Simulation summary

Task: estimate the Stillinger-Weber (force field) result for Cd6S3Se2Te (P31m) (remark: without LO-TO splitting).
Answer: highest Γ-point phonon frequency 358 cm^-1

Task: estimate the DFT-PBEsol result for Cd6Se2Te3S (C2, No. 5) (remark: without LO-TO splitting).
Answer: highest Γ-point phonon frequency 194 cm^-1

Task: estimate the DFT-r2SCAN result for MnRh2Al3 (P4/mmm, No. 123) (remark: doubtful; without LO-TO splitting).
Answer: highest Γ-point phonon frequency 397 cm^-1

Task: estimate the DFT-PBEsol result for Cs2TaOI4Br (I4mm, No. 107) (remark: without LO-TO splitting).
Answer: highest Γ-point phonon frequency 924 cm^-1

Task: estimate the DFT-r2SCAN result for FrAu2CuSe2 (C2/m) (remark: without LO-TO splitting).
Answer: highest Γ-point phonon frequency 301 cm^-1

Task: estimate the WC result for TaPt (P4/mmm, No. 123) (remark: without LO-TO splitting).
Answer: highest Γ-point phonon frequency 163 cm^-1

Task: estimate the optB88-vdW result for copper(I) selenide (Pn-3m, No. 224) (remark: without LO-TO splitting).
Answer: highest Γ-point phonon frequency 322 cm^-1

Task: estimate the PET-OMat-S (machine-learned potential) result for KLa2NbO6 (C2/m) (remark: without LO-TO splitting).
Answer: highest Γ-point phonon frequency 762 cm^-1

Task: estimate the rVV10 result for Ga2TeS4 (C2/m, No. 12) (remark: without LO-TO splitting).
Answer: highest Γ-point phonon frequency 377 cm^-1

Task: estimate the DFT-PBEsol result for ScPdAs (F-43m, No. 216) (remark: without LO-TO splitting).
Answer: highest Γ-point phonon frequency 234 cm^-1

Q: What does DFT-PBEsol give for K2MgGeSe4 (I-42m) (+3.6% biaxial strain in the (110) plane) (remark: without LO-TO splitting)?
A: The highest Γ-point phonon frequency is 286 cm^-1.

Task: estimate the PBEsol+SOC result for In2GaAlP4 (P3m1, No. 156) (at a pressure of 2 GPa) (remark: without LO-TO splitting).
Answer: highest Γ-point phonon frequency 445 cm^-1

Task: estimate the HSEsol result for Mn2B (I4/mcm) (+2% biaxial strain in the (100) plane) (remark: without LO-TO splitting).
Answer: highest Γ-point phonon frequency 640 cm^-1

Task: estimate the HSE06+D3(BJ) result for W3MoS3Se5 (P3m1, No. 156) (at a pressure of 3 GPa) (remark: without LO-TO splitting).
Answer: highest Γ-point phonon frequency 453 cm^-1

Task: estimate the DFT-r2SCAN result for PbHgSTe (Cm, No. 8) (remark: without LO-TO splitting).
Answer: highest Γ-point phonon frequency 309 cm^-1

Task: estimate the DFT-r2SCAN result for La2AgIn3 (P3m1, No. 156) (at a pressure of 4.5 GPa) (remark: without LO-TO splitting).
Answer: highest Γ-point phonon frequency 169 cm^-1

Task: estimate the DFT-PBEsol result for Ti2WNi (Fm-3m, No. 225) (remark: without LO-TO splitting).
Answer: highest Γ-point phonon frequency 279 cm^-1

Task: estimate the MACE-MPA-0 (machine-learned potential) result for YScIn2N4 (R-3m) (remark: without LO-TO splitting).
Answer: highest Γ-point phonon frequency 491 cm^-1

Q: What does DFT-r2SCAN give for K3NaMoWO8 (P3m1) (+1% uniaxial strain along [11-20]) (remark: without LO-TO splitting)?
A: The highest Γ-point phonon frequency is 958 cm^-1.

Q: What does PET-OMat-S (machine-learned potential) give for ZrTiO4 (Pc) (remark: without LO-TO splitting)?
A: The highest Γ-point phonon frequency is 748 cm^-1.
Experimentally, ZrTiO4 (alloy, Pbcn) has a highest zone-centre phonon of 799 cm⁻¹ (Raman spectroscopy).

Q: What does SG4 give for pyrite-type lead dioxide (remark: without LO-TO splitting)?
A: The highest Γ-point phonon frequency is 535 cm^-1.
Experiment gives PbO2 (P42/mnm) a highest zone-centre phonon of 653 cm⁻¹ (Raman).

Task: estimate the DFT-PBEsol result for TiNb2Co (Imm2, No. 44) (cell parameters taken from TiMo2Co) (remark: without LO-TO splitting).
Answer: highest Γ-point phonon frequency 320 cm^-1

Q: What does DFT-PBEsol give for EuLaPd2Sb2 (P-3m1, No. 164) (remark: without LO-TO splitting)?
A: The highest Γ-point phonon frequency is 198 cm^-1.

Task: estimate the vdW-DF-cx result for cubic AlPt3 (remark: without LO-TO splitting).
Answer: highest Γ-point phonon frequency 223 cm^-1

Q: What does DFT-HSE06 give for RhPt2Zn (Cmmm, No. 65) (under biaxial strain of -4.5% in the (001) plane) (remark: without LO-TO splitting)?
A: The highest Γ-point phonon frequency is 259 cm^-1.

Q: What does PET-OMat-S (machine-learned potential) give for BaSiN2 (I-42d, No. 122) (under biaxial strain of +0.8% in the (110) plane) (remark: without LO-TO splitting)?
A: The highest Γ-point phonon frequency is 929 cm^-1.

Q: What does DFT-r2SCAN give for GaPbIO6 (P312, No. 149) (under biaxial strain of +0.5% in the (0001) plane) (remark: without LO-TO splitting)?
A: The highest Γ-point phonon frequency is 691 cm^-1.

Task: estimate the MACE-MPA-0 (machine-learned potential) result for HfSn3Zr4C2 (Fmmm, No. 69) (remark: without LO-TO splitting).
Answer: highest Γ-point phonon frequency 620 cm^-1

Q: What does PET-OMAD-S (machine-learned potential) give for Rb2LiIrI6 (P-3m1, No. 164) (remark: without LO-TO splitting)?
A: The highest Γ-point phonon frequency is 233 cm^-1.

Q: What does DFT-PBEsol give for ZrNb4 (C2/m) (on the lattice of TiNb4) (remark: without LO-TO splitting)?
A: The highest Γ-point phonon frequency is 194 cm^-1.

Q: What does DFT-PBEsol give for GePdNi2Si2 (P4mm) (remark: without LO-TO splitting)?
A: The highest Γ-point phonon frequency is 366 cm^-1.

Q: What does PET-MAD-S 1.6 (machine-learned potential) give for In2Ga2Sb3As (P3m1, No. 156) (remark: without LO-TO splitting)?
A: The highest Γ-point phonon frequency is 222 cm^-1.